Simulation summary

When GdCu2O4 (I4_1/a) is calculated with PBEsol+SOC, the average DOS within approximately ±0.4 eV of the Fermi level is 0.402 states/eV per atom, the max. atomic spin moment ms is 6.757 μ_B and the magnitude of the largest atomic orbital magnetic moment is 0.017 μ_B. We ran LDA on FePt2Zn (P4/mmm) (-1.2% biaxial strain in the (001) plane) and found that its net magnetic moment μ is 0.81 μB per atom. When VMoP2 (P-6m2) is calculated with PET-MAD-S 1.6 (machine-learned potential), the polycrystalline shear wave velocity is 4.797 km/s and the θD from the mean sound velocity is 656.4 K. When KU2Se6 (Immm) is calculated with r2SCAN, the average DOS within approximately ±0.2 eV of the Fermi level is 0.223 states/eV per atom, the electron spin polarization in an energy window around EF is 61.16 % and the max. atomic spin moment ms is 2.020 μ_B. We ran r2SCAN+D3(BJ) on Ni2TeSe3 (Pm) and found that its average DOS within approximately ±0.4 eV of the Fermi level is 0.463 states/eV per atom. When Pb4Sn3Te7 (R3m) (-2.4% biaxial strain in the (0001) plane) is calculated with r2SCAN (remark: doubtful: the gap is so narrow that the bands may be crossed or inverted), the computed energy gap is 0.09 eV. When AuBiO2 (P6_3/mmc) is calculated with MACE-MPA-0 (machine-learned potential) (remark: without LO-TO splitting), the ω_max(Γ) is 519 cm-1. We ran PBEsol+DMFT on MnCo3Pd (Imm2) (-2.4% biaxial strain in the (010) plane) and found that its maximum PM-phase persistent d-shell moment is 1.496 μ_B, its maximum instantaneous local moment of a d shell is 2.532 μ_B and its quasiparticle mass enhancement is 2.182. When ordered TiSe0.75S0.25 (C2) is calculated with Hartree-Fock, the average volume per atom is 23.0 Å³ per atom. We ran HSE06 on SnMg5Se4Te2 (P3m1) and found that its effective mass of electrons is 0.85 mₑ. When ScAgNiGa (P6_3mc) is calculated with PBEsol, the average DOS within approximately ±0.2 eV of the Fermi level is 0.564 states/eV per atom. We ran PBE0 on Ag5FCl4 (I4/mmm) (+2.4% biaxial strain in the (001) plane) and found that its computed lowest direct bandgap is 3.467 eV. Measurements on SiS2 (I-42d) find a volume of 21.34 Å³/atom (diffraction). We ran HSE06+D3 on CdI2-type SiS2 (P-3m1) and found that its average volume per atom is 18.3 Å³ per atom. When Li2CdGeSe3Te (Cm) is calculated with HSE06, the computed energy gap is 1.96 eV. We ran r2SCAN on Ti5CrMn6 (Immm) and found that its computed energy gap is 0.00 eV. We ran r2SCAN+D3(BJ) on C12H16Cl2AuN4O2 (P-1) (-0.8% biaxial strain in the (001) plane) (remark: doubtful: the average over energy may be far from the value at the Fermi level itself, and can even change the other way) and found that its average DOS within approximately ±0.4 eV of the Fermi level is 0.073 states/eV per atom.